Calculations on Nb5CN4 in P-6m2 with PBEsol+DMFT yield a largest lasting moment of a d shell in the paramagnet of 0.106 μB, a largest instantaneous moment of a d shell of 1.624 μB and a mass enhancement of the quasiparticles of 1.081.

With PBEsol, we obtain for ordered Ta$_{0.5}$Nb$_{0.5}$W$_{0.5}$Mo$_{0.5}$ in I4/mmm (remark: without LO-TO splitting) a top optical phonon of 250 cm-1.

With PBEsol, we obtain for BaSr2NiSi2O8 in P-3m1 a lowest optical phonon at the zone centre (negative if imaginary) of 21.57 cm⁻¹.

Calculations on Cs$_2$AuCl in Cmcm ((001) biaxial strain, ε = +2.4%) with r2SCAN yield an energy relative to the unstrained cell of 3.094 meV/atom and a mean in-plane stress, positive in tension of 0.480 GPa.

With r2SCAN, we obtain for NiGe in P2$_1$3 a density of 8.556 g/cm³, a mean distance to the nearest neighbour of 2.423 Å, a lattice constant a of 4.672 Å and a mean distance from the Ni site to its 13 nearest neighbours of 2.673 Å.

Calculations on Ga$_4$BSb$_5$ in Imm2 with HSE06 yield a volume of 26 Å³/atom.

Calculations on Rb$_2$PbF$_2$Cl$_2$ in I4/mmm (constrained to the Cs$_2$PbF$_2$Cl$_2$ lattice) with r2SCAN yield a lowest optical phonon at the zone centre (negative if imaginary) of -49.49 cm⁻¹.

Calculations on Ca$_4$Cl$_5$F$_3$ in Pm with PBEsol yield a shear modulus (Hill average) of 13.56 GPa, a Young's modulus (Hill average) of 35.70 GPa, a highest zone-centre vibration of the computed cell of 358.5 cm⁻¹, a Poisson's ratio (Hill average) of 0.317, a longitudinal speed of sound in a polycrystal of 4.216 km/s and a transverse speed of sound in a polycrystal of 2.183 km/s.

Calculations on Ba2 Cu2 S1 Se1 Te1 in Cm, no. 8 (biaxially strained by -1% in the (001) plane) with HSE06 yield a longest distance from Ba to its first shell of neighbours of 3.048 Å and a strain normal to the (001) plane of 1.030 %.

With r2SCAN, we obtain for TiNi$_2$Al$_9$ in P-1 an energy of formation of -0.2 eV/atom.

Calculations on InBi in F-43m with vdW-DF-cx yield a volume of 39 Å³/atom. As measured, InBi (P4/nmm) has a volume of 29.88 Å³/atom (diffraction).

Calculations on PoAlGaS$_4$ in I-4 with r2SCAN+D3(BJ) (remark: doubtful: it includes the strain energy of another functional's geometry) yield an energy of formation of -0.8 eV/atom.

Calculations on MgZn$_5$S$_4$Te$_2$ in Cm with PBEsol yield a calculated smallest direct gap of 0.997 eV.

With PET-MAD-S 1.6 (machine-learned potential), we obtain for TiRhPdAg in Pmmm a volume of 15 Å³/atom.

Calculations on Pt in Fm-3m with r2SCAN yield a volume of 15 Å³/atom. Measurements on it find a volume of 15.08 Å³/atom (diffraction).

With PBEsol, we obtain for DyAlO$_3$ in R-3c a calculated band gap of 0.0 eV.

Calculations on Lu$_3$H$_3$I$_2$ClBr$_3$ in Cm with r2SCAN+D3(BJ) yield an energy of formation of -1.7 eV/atom.

Calculations on ScAl4Sb5 in I-4 with evGW0@r2SCAN yield a calculated band gap of 1.9 eV.

With HISS+SOC, we obtain for ScHfAu$_2$ in I4/mmm (constrained to the ScHfIr$_2$ lattice) a calculated band gap of 0.0 eV.

With AM05, we obtain for W$_3$VN$_4$ in Pm a density of states within about 0.2 eV of the Fermi level of 0.567 states/eV per atom.

With HSE06, we obtain for MoPt in Pmma (+1% uniaxial strain along [001]) a calculated band gap of 0.0 eV.

Calculations on TeO$_3$ in R-3c (+3% [0001] uniaxial strain, lateral dimensions fixed) with HSE06 yield a calculated smallest direct gap of 2.491 eV.

With rVV10, we obtain for Mg$_2$Y$_2$Au$_2$AgZn in P-4m2 (constrained to the Mg$_2$Sc$_2$Au$_2$AgZn lattice) a density of states within about 0.2 eV of the Fermi level of 0.569 states/eV per atom.

Calculations on Hf4AgCu in P4/mmm with r2SCAN yield a volume of 19 Å³/atom.

Calculations on TiP-type ZrAs in P63/mmc (at 5 GPa) with r2SCAN yield a volume of 20 Å³/atom. When ZrAs (P63/mmc) at ambient pressure is measured, the volume is 20.16 Å³/atom (diffraction).

With r2SCAN+D3(BJ), we obtain for BS in Fmm2 a calculated band gap of 2.3 eV. Experimentally, BS (rhombohedral (r-BS), R-3m) has an optical gap of 3.1 eV (powder, absorption onset at 400 nm, p-type, UV-vis absorption).

With PBEsol, we obtain for D03 Fe$_3$Ga a volume of 11 Å³/atom. Measurements on Fe3Ga (Pm-3m) find a volume of 12.67 Å³/atom (diffraction).

Calculations on Sr$_3$AlO in Pm-3m with N12 yield a density of states within about 0.4 eV of the Fermi level of 0.676 states/eV per atom.

Calculations on In$_3$AlGa$_3$SbAs$_6$ in Cm with PBEsol yield a volume of 26 Å³/atom.

Calculations on LiRuCl6 in P-1 with M08-SO yield a calculated band gap of 4.4 eV.

With PBEsol, we obtain for InVO$_4$ in I4$_1$/a a highest zone-centre vibration of the computed cell of 813.5 cm⁻¹.

Calculations on ordered In$_{0.5}$Ga$_{0.25}$Al$_{0.25}$Sb$_{0.25}$P$_{0.75}$ in Pm with PET-OMAD-S (machine-learned potential) yield a longitudinal speed of sound in a polycrystal of 4.795 km/s, a transverse speed of sound in a polycrystal of 2.592 km/s and an elastic Debye temperature of 295.9 K.